Calculated properties

Zn3Ag3Al2 [No. 189]; optB88-vdW; density of states N(E) averaged over approximately E_F ± 0.2 eV 0.325 states/eV per atom
rock-salt TaC [Fm-3m]; r2SCAN+SOC; density of states N(E) averaged over approximately E_F ± 0.2 eV 0.302 states/eV per atom; average Fermi velocity 9.908 10⁵ m/s; Drude plasma energy ħω_p averaged over directions 8.412 eV; ⟨ρλ⟩ (orientational average) 7.014 10⁻¹⁶ Ω m² [experimental value: plasma energy 7.9 eV (fit to optical phase data)]
MoRu3Al2 [No. 65]; BEEF-vdW; density of states N(E) averaged over approximately E_F ± 0.2 eV 0.384 states/eV per atom
Zr2HfN3 [No. 71], in the unit cell of Zr2NbN3; HSE; density of states N(E) averaged over approximately E_F ± 0.2 eV 0.265 states/eV per atom
SrAuAs [No. 187], in the unit cell of SrAuP; MS-PBEl; density of states N(E) averaged over approximately E_F ± 0.2 eV 0.288 states/eV per atom; average Fermi velocity 4.260 10⁵ m/s
Al5P3BiSb [R3m], +3.6% shear strain between [1-100] and [0001]; DFT-LDA; density of states N(E) averaged over approximately E_F ± 0.2 eV 0.079 states/eV per atom; strain energy 2.912 meV/atom; shear stress 1.089 GPa
Ba2As [No. 225]; rSCAN; density of states N(E) averaged over approximately E_F ± 0.2 eV 0.640 states/eV per atom; average Fermi velocity 4.043 10⁵ m/s
Co5Pt [No. 65]; PBEsol+SOC; density of states N(E) averaged over approximately E_F ± 0.2 eV 1.130 states/eV per atom; largest local magnetic moment (spin contribution) 1.661 μB; maximum absolute site-resolved orbital moment m_orb 0.069 μB
YRuGe3 [No. 107]; r²SCAN; density of states N(E) averaged over approximately E_F ± 0.2 eV 0.345 states/eV per atom
C15 TaV2 [Fd-3m], -3% uniaxial strain along [110], other dimensions held; DFT-LDA; density of states N(E) averaged over approximately E_F ± 0.2 eV 1.394 states/eV per atom
Zn3SeC3 [No. 187]; HISS; density of states N(E) averaged over approximately E_F ± 0.2 eV 0.100 states/eV per atom
NbTi4Mo [No. 156]; GGA-PBEsol; density of states N(E) averaged over approximately E_F ± 0.2 eV 1.518 states/eV per atom; modulus of rigidity (Hill average) 17.09 GPa; modulus of elasticity (Hill average) 49.33 GPa; c11 174.3 GPa; c12 155.9 GPa; c13 107.3 GPa
MnFe2Co [No. 139]; r²SCAN (remark: doubtful: it relaxed to a cell whose proportions differ from the given one's by over 8%); density of states N(E) averaged over approximately E_F ± 0.2 eV 0.706 states/eV per atom; average Fermi velocity 4.047 10⁵ m/s; spin polarization near the Fermi level -53.58 %; c11 98.73 GPa; c12 242.8 GPa; c13 95.22 GPa
HfTaCSb [No. 186]; r2SCAN+rVV10; density of states N(E) averaged over approximately E_F ± 0.2 eV 0.240 states/eV per atom
LaPtAl4Ge2 [No. 166]; HSE12; density of states N(E) averaged over approximately E_F ± 0.2 eV 0.145 states/eV per atom
cobalt monosilicide (CoSi) [No. 62], uniaxial strain ∥ [010]: +1%; HSE; density of states N(E) averaged over approximately E_F ± 0.2 eV 0.181 states/eV per atom
SnSi2 [No. 74]; MS-B86bl; density of states N(E) averaged over approximately E_F ± 0.2 eV 0.086 states/eV per atom
LiGa2Ge [P4/mmm]; r²SCAN; density of states N(E) averaged over approximately E_F ± 0.2 eV 0.288 states/eV per atom; modulus of rigidity (Hill average) 17.45 GPa; modulus of elasticity (Hill average) 47.52 GPa; c11 84.42 GPa; c12 38.62 GPa; c13 44.11 GPa
TaRh2 [Cmmm]; AM05; density of states N(E) averaged over approximately E_F ± 0.2 eV 0.493 states/eV per atom
NbIr [P4/mmm]; vdW-DF-cx; density of states N(E) averaged over approximately E_F ± 0.2 eV 0.817 states/eV per atom; average Fermi velocity 6.177 10⁵ m/s
Cs2KPdCl5F [No. 8]; HSE (remark: doubtful: the average over energy may be far from the value at the Fermi level itself, and can even change the other way); density of states N(E) averaged over approximately E_F ± 0.2 eV 0.504 states/eV per atom
Nb2MoPd [No. 123]; revTPSS; density of states N(E) averaged over approximately E_F ± 0.2 eV 0.928 states/eV per atom; average Fermi velocity 3.858 10⁵ m/s
HfAsN [No. 129]; r²SCAN; density of states N(E) averaged over approximately E_F ± 0.2 eV 0.106 states/eV per atom
NbZr2CN2 [No. 107], in the unit cell of HfZr2CN2; r²SCAN; density of states N(E) averaged over approximately E_F ± 0.2 eV 0.320 states/eV per atom; Drude plasma energy ħω_p averaged over directions 6.320 eV; bare in-plane plasma frequency ω_p,ab 7.368 eV; c-axis unscreened plasma energy 3.353 eV; ⟨ρλ⟩ (orientational average) 9.429 10⁻¹⁶ Ω m²; product of resistivity and electron mean free path in the ab plane 7.168 10⁻¹⁶ Ω m²
SrMg3Cd2 [No. 191]; r²SCAN; density of states N(E) averaged over approximately E_F ± 0.2 eV 0.489 states/eV per atom; Drude plasma energy ħω_p averaged over directions 5.149 eV; c-axis unscreened plasma energy 5.341 eV; ⟨ρλ⟩ (orientational average) 14.55 10⁻¹⁶ Ω m²; ρ_0 × λ (∥ c) 14.82 10⁻¹⁶ Ω m²
ordered ScAs0.75Sb0.25 [No. 65]; DFT-LDA; density of states N(E) averaged over approximately E_F ± 0.2 eV 0.157 states/eV per atom
ε1-copper germanide, biaxial ε_∥ = -0.75%, (001) plane; GGA-PBEsol; density of states N(E) averaged over approximately E_F ± 0.2 eV 0.281 states/eV per atom; strain energy 0.893 meV/atom; mean in-plane normal stress in the tension-positive convention -1.437 GPa
InAuSn [No. 139]; LAK; density of states N(E) averaged over approximately E_F ± 0.2 eV 0.412 states/eV per atom
TaVN [No. 157]; r2SCAN-L; density of states N(E) averaged over approximately E_F ± 0.2 eV 0.431 states/eV per atom
ZnZr2N [No. 160]; HSE; density of states N(E) averaged over approximately E_F ± 0.2 eV 0.346 states/eV per atom; average Fermi velocity 5.002 10⁵ m/s
Zr3Mo2 [No. 166], in the unit cell of Ti3Mo2; GGA-PBEsol; density of states N(E) averaged over approximately E_F ± 0.2 eV 1.129 states/eV per atom; Drude plasma energy ħω_p averaged over directions 6.370 eV; c-axis unscreened plasma energy 7.035 eV; ⟨ρλ⟩ (orientational average) 6.366 10⁻¹⁶ Ω m²; product of resistivity and electron mean free path in the ab plane 6.932 10⁻¹⁶ Ω m²; ρ_0 × λ (∥ c) 5.473 10⁻¹⁶ Ω m²
Mg2Rh3In [No. 65], uniaxial strain ∥ [100]: -1.5%; HSE; density of states N(E) averaged over approximately E_F ± 0.2 eV 0.316 states/eV per atom; strain energy 2.027 meV/atom; applied uniaxial stress (σ > 0 for tension) -2.949 GPa